| formula | space group | expt. | method | cell volume per atom [Å3/atom] |
|---|---|---|---|---|
| SmBO3 | P-1 | SmBO3 (P1): volume 11.80 Å³/atom (diffraction) | r²SCAN | 11.8 |
| YInTe3 | Ama2 | - | r2SCAN+rVV10 | 37.7 |
| Ag3AsS4 | I-42m | Ag3AsS4 (Pmn21): volume 22.33 Å³/atom (diffraction) | r²SCAN | 22.7 |
| CsBePO4 | Pnma, #62 | volume 14.15 Å³/atom (diffraction) | r²SCAN | 14.2 |
| BaZnB2O5 | C2 | - | r²SCAN | 13.2 |
| Y3CuSnS7 | P63 | - | r²SCAN | 21.4 |
| Al3O3N | R-3m, #166 | - | r²SCAN | 9.1 |
| Ca4InO5 | I4/m, #87 | - | r²SCAN | 14.0 |
| KGaCr2O8 | C2/m | - | r²SCAN | 14.8 |
| BaTiO3 | Amm2, #38 | volume 12.85 Å³/atom (diffraction) | r²SCAN | 13.0 |
| KHo(CO3)2 | C2/c, #15 | - | r²SCAN | 12.8 |
| Sr3LaMnCrO8 | Amm2, #38 | - | r2SCAN+U | 13.1 |
| Zr3O2 | R-3c | - | r²SCAN | 14.4 |
| spinel NiRh2S4 | - | - | r²SCAN | 16.2 |
| EuAuP | P6_3/mmc, #194 | volume 22.17 Å³/atom (diffraction) | r²SCAN | 22.0 |
| Ba3SiO5 | P-43m, #215 | Ba3SiO5 (I4/mcm): volume 16.62 Å³/atom (diffraction) | r²SCAN | 18.4 |